First-principles data

Calculations on cesium peroxide (space group Immm, no. 71) (+2% uniaxial strain along [001]) with WC yield an orientationally averaged effective hole mass (harmonic average) of 1.536 mₑ.
With BLYP, we obtain for MnHg (space group P4/mmm, no. 123) (on the lattice of PtMn) an electronic density of states near the Fermi level (within about 0.4 eV) of 0.786 states/eV per atom and a highest spin moment of any atom of 3.181 μB. When unstrained MnHg (Pm-3m) is measured, the ordered moment is 3.9 μB (for Mn, neutron diffraction).
With HSE06@PBE, we obtain for KCsClI (space group P4/mmm) a computed band gap of 4.9 eV.
With DFT (r2SCAN), we obtain for Nb$_{2}$Ti$_{3}$MoN$_{6}$ (space group P4/mmm, no. 123) (on the lattice of HfTi3Nb2N6) a mean nearest-neighbour distance of 2.143 angstrom and a mean distance between the molybdenum site and the 6 closest atoms of 2.203 angstrom.
With DFT-PBE, we obtain for GaScN$_{2}$ (space group P3m1, no. 156) (at 5 GPa) a computed band gap of 2.1 eV.
Calculations on V$_{3}$TaSi$_{3}$Ge (space group Pm, no. 6) with DFT-PBEsol (remark: doubtful: the cells may differ in a second way, such as a distortion that only some of them made, so their differences needn't come from the stated change) yield an electronic density of states near the Fermi level (within about 0.2 eV) of 0.552 states/eV per atom.
Calculations on CuPt-ordered GaInP$_{2}$ (at 0.5 GPa) with MACE-MPA-0 (machine-learned potential) (remark: without LO-TO splitting) yield an ω$_{max}$(Γ) of 344 cm⁻¹. As measured, GaInP2 (alloy, F-43m) at ambient pressure has a highest zone-centre phonon of 372 cm⁻¹ (infrared transmission).
With hybrid DFT (HSE06), we obtain for WVO4 (space group Cmmm) (spins ferromagnetic) a highest spin moment of any atom of 1.531 μB.
With LDA+U, we obtain for TiBi$_{2}$PbO$_{6}$ (space group R3, no. 146) (-1% biaxial strain in the (0001) plane) a conduction-band effective mass of 0.83 mₑ.
Calculations on GaIn$_{3}$P$_{4}$ (space group R3m, no. 160) (+3% uniaxial strain along [0001]) with DFT-PBEsol yield an orientationally averaged effective hole mass (harmonic average) of 0.105 mₑ, a strain energy of 7.794 meV per atom and a tension-positive uniaxial stress of 3.510 GPa.
Calculations on nickel niobate (space group P-1, no. 2) with DFT-PBEsol yield a magnetic moment per atom of 0.2 μB/atom.
Calculations on ZnPbSeTe (space group R3m, no. 160) with DFT (r2SCAN) yield a lowest optical-branch frequency at the BZ center (negative for an imaginary mode) of 23.60 cm⁻¹.
With MACE-MPA-0 (machine-learned potential), we obtain for Mg₄SSeTe₂ (space group P4̄2m) ((001) plane strained biaxially by +0.5%) a strain energy of 0.211 meV per atom and a half-trace of the in-plane stress tensor (compression negative) of 0.225 GPa.
With DFT (LDA), we obtain for Ga2TeSe (space group R3m) an elastic stiffness c33 of 31.66 GPa, an elastic stiffness c44 of 9.27 GPa and a ν$_{VRH}$ of 0.255.
With HSE06@PBE, we obtain for CaMgH4 (space group P21/m) (-0.75% biaxial strain in the (010) plane) a computed band gap of 3.4 eV.
Calculations on CuCoLa$_{2}$Sb$_{4}$ (space group P-4m2, no. 115) (-0.75% biaxial strain in the (001) plane) with MACE-MPA-0 (machine-learned potential) yield a strain energy of 1.015 meV per atom and a half-trace of the in-plane stress tensor (compression negative) of -0.873 GPa.
With DFT-PBEsol, we obtain for Bi$_{2}$TaK$_{3}$O$_{9}$ (space group P4/mmm, no. 123) a volume per atom of 14 Å3/atom.
Calculations on gallium arsenide (space group Pa-3, no. 205) (on the lattice of InAs) with GFN1-xTB (tight binding) yield a bulk elastic modulus of 36 GPa. In experiments on unstrained GaAs (F-43m), the bulk modulus is 74.8 GPa (single crystal, 300 K, from single-crystal elastic constants).
Calculations on Sn₄SSeTe₂ (space group Pm, #6) with DFT (LDA) yield an orientationally averaged effective hole mass (harmonic average) of 0.164 mₑ.
With DFT-PBEsol, we obtain for Zn6SeTe5 (space group P3m1) (-1% uniaxial strain along [1-100]) a volume per atom of 27 Å3/atom.
With GLLB-SC, we obtain for hafnia (space group P2$_{1}$/c, no. 14) (on the lattice of TiO2) (remark: doubtful) a conduction-band effective mass of 1.06 mₑ.
Calculations on zirconium trichloride (space group P6$_{3}$/mcm, no. 193) (+0.75% uniaxial strain along [1-100]) with PBE+D3(BJ) yield a volume per atom of 26 Å3/atom. As measured, unstrained ZrCl3 (C2/m) has a volume of 40.84 Å³/atom (diffraction).
With r²SCAN+rVV10, we obtain for ReWS$_{3}$Te (space group P3m1, no. 156) a computed band gap of 0.0 eV.
With SevenNet-l3i5 (machine-learned potential), we obtain for type-VIII clathrate silicon a volume per atom of 23 Å3/atom. As measured, Si (Fd-3m) has a volume of 20.02 Å³/atom (298 K, diffraction).